MACE-MPA-0 (machine-learned potential) gives trigonal LaPtSbO₆ in P312, No. 149 (under biaxial strain of -1.6% in the (0001) plane) a volume of 14 Å³/atom. Measurements on unstrained Pt2Si (I4/mmm) find a volume of 15.49 Å³/atom (diffraction). BLYP predicts that tetragonal Pt₂Si in I4/mmm, No. 139 (under biaxial strain of -2.4% in the (100) plane) has a volume of 17 Å³/atom. DFT (PBEsol) predicts that rock salt MgSe in Fm3̄m, No. 225 (under uniaxial strain of -3% in the [111] direction) has a volume of 20 Å³/atom. HSE06 hybrid DFT gives cubic NiPt₃Al₈ in Pm3̄m, No. 221 a volume of 17 Å³/atom. N12 predicts that Y2Ir2Li in Immm has a volume of 19 Å³/atom. As measured, Gd2O3 (Ia-3) has a volume of 15.80 Å³/atom (293 K, diffraction). HSE06 hybrid DFT gives hexagonal Gd2O3 in P-3m1 a volume of 14 Å³/atom. r2SCAN+D3(BJ) gives triclinic H₂GaBr₅ in P1, No. 1 a volume of 27 Å³/atom. SevenNet-0 (machine-learned potential) predicts that cubic ZrCu₂Ga in Fm3̄m, No. 225 has a volume of 15 Å³/atom. SCAN+rVV10 predicts that tetragonal Mg₂LaSi₂ in P4/mmm, No. 123 has a volume of 21 Å³/atom. DFT-LDA gives orthorhombic RhAl₃ in Cmcm, No. 63 a volume of 14 Å³/atom. PET-OMat-S (machine-learned potential) gives Nb3Si5As in C2 a volume of 15 Å³/atom. r2SCAN+D3(BJ) gives rhombohedral Te₂Se in R3m, No. 160 a volume of 31 Å³/atom. Measurements on AuZn (Pm-3m) find a volume of 16.23 Å³/atom (diffraction). HSE06 hybrid DFT predicts that B2 AuZn has a volume of 16 Å³/atom. Measurements on unstrained Ag (P63/mmc) find a volume of 17.81 Å³/atom (diffraction). GFN1-xTB (tight binding) gives hcp Ag in P63/mmc (-1% biaxial strain in the (11-20) plane) a volume of 19 Å³/atom. HISS gives orthorhombic ZnGa₂SiAs₂P₂ in Fmm2, No. 42 a volume of 21 Å³/atom. PET-OMAD-S (machine-learned potential) gives tetragonal Pd₂MgCu₃ in P4/mmm, No. 123 a volume of 13 Å³/atom.